First-principles data

Pt₄Co₄Ga (I4/mmm, No. 139); DFT (r2SCAN); elastic constant C13: 182.1 GPa; elastic constant C33: 260.5 GPa; elastic constant C44: 116.6 GPa; largest spin moment on one atom: 2.068 μB; Poisson's ratio (Hill average): 0.336; longitudinal speed of sound in a polycrystal: 4.552 km/s
Sr₂BiSbO₂Te₃ (Cm, No. 8); hybrid DFT (HSE06); lattice constant a: 14.34 Å; lattice constant b: 4.254 Å; lattice constant c: 9.740 Å; density: 6.061 g/cm³; mean distance to the nearest neighbour: 2.483 Å; β of the conventional cell: 121.9 °
Mg2Si (Fm-3m), +0.8% uniaxial strain along [111]; DFT-PBEsol; energy relative to the unstrained cell: 0.382 meV/atom; uniaxial stress, positive in tension: 0.860 GPa
10H-ZnS (P63mc); DFT-PBEsol; hole mass (harmonic mean over directions): 0.388 m_e; vs experimental value: ZnS (phase not stated): hole mass = 0.57 m_e (weighted average)
Pt₃AuSi₆ (R3̄m, No. 166); hybrid DFT (HSE06) (remark: doubtful: it includes the strain energy of another functional's geometry); energy of formation: -0.44 eV/atom
SrPtI₆ (R3̄m, No. 166); PET-OMat-S+D3(BJ) (machine-learned potential); lowest optical phonon at the zone centre (negative if imaginary): -43.96 cm⁻¹
tetragonal scheelite LuNbO₄, +0.8% biaxial strain in the (001) plane; hybrid DFT (HSE06); calculated smallest direct gap: 5.564 eV; energy relative to the unstrained cell: 1.588 meV/atom; mean in-plane stress, positive in tension: 2.799 GPa
CdBe₇S₅Se₃ (P3m1, No. 156); DFT-PBEsol; hole mass (harmonic mean over directions): 0.664 m_e
Sr₂Pd₃ZnGe₄ (P4̄m2, No. 115), +1% uniaxial strain along [001]; DFT-PBEsol; density of states within about 0.2 eV of the Fermi level: 0.457 states/eV per atom; energy relative to the unstrained cell: 0.457 meV/atom; uniaxial stress, positive in tension: 0.636 GPa
ScTa₅ (P6̄2m, No. 189), at 1 GPa; hybrid DFT (HSE06); calculated band gap: 0.00 eV
Nb₃Ru₄Zn (R3̄m, No. 166); N12; density of states within about 0.2 eV of the Fermi level: 0.617 states/eV per atom
tetragonal MnRh₂Sb; OFR2; net moment: 1.06 μB/atom
Rb₃KZn₂Pb₂ (Pm, No. 6); WC (remark: doubtful: the gap is so narrow that the bands may be inverted); mean electron mass: 0.14 m_e
C₁₂H₁₀Cl₂CdN₂O₄ (P1̄, No. 2); DSH; calculated band gap: 5.84 eV
FeCSi (C2/m, No. 12), no spin; WC (remark: doubtful: it includes the strain energy of another functional's geometry); energy relative to the ferromagnetic start: 19.66 meV per Fe atom
Sr3Rh7Cu2 (R-3m), at 2.5 GPa; DFT (r2SCAN); lattice constant a: 5.343 Å; lattice constant c: 25.38 Å; density: 8.816 g/cm³; mean distance to the nearest neighbour: 2.694 Å; shortest distance from Rh to its first shell of neighbours: 2.548 Å; longest distance from Rh to its first shell of neighbours: 2.692 Å
HfSn₂S₆, two-dimensional crystal; DFT (r2SCAN); ionization energy: 6.97 eV
SnSTe (Pmna, No. 53); r²SCAN+rVV10 (remark: doubtful: a label or description may not fit the structure that was computed); density of states within about 0.4 eV of the Fermi level: 0.155 states/eV per atom; energy relative to the Aem2 order: -33.30 meV/atom
GdCuO₂ (R3̄m, No. 166); SevenNet-l3i5 (machine-learned potential); bulk modulus: 111 GPa
C₁₄H₄S₁₂ (P2₁, No. 4); rVV10; volume: 15.7 Å³/atom; vs experimental value: volume = 16.21 Å³/atom (210 K, diffraction)
CaCuO2 (Cmmm), -3% biaxial strain in the (010) plane; DFT-PBEsol; density of states within about 0.2 eV of the Fermi level: 0.269 states/eV per atom; energy relative to the unstrained cell: 18.82 meV/atom; mean in-plane stress, positive in tension: -9.192 GPa
K₂PtBr₆ (P4/mnc, No. 128), +0.75% biaxial strain in the (001) plane; PET-OMAD-S (machine-learned potential); energy relative to the unstrained cell: 0.177 meV/atom; mean in-plane stress, positive in tension: 0.108 GPa
Cs₂InF₅ (P4/mmm, No. 123); hybrid DFT (HSE06); lattice constant a: 6.760 Å; lattice constant c: 4.263 Å; density: 4.055 g/cm³; mean distance to the nearest neighbour: 2.358 Å; shortest distance from Cs to its first shell of neighbours: 3.219 Å; longest distance from Cs to its first shell of neighbours: 3.380 Å
Ir6NiRu (Cmmm), -1.2% biaxial strain in the (001) plane; DFT-PBEsol; energy relative to the unstrained cell: 9.710 meV/atom; mean in-plane stress, positive in tension: -9.462 GPa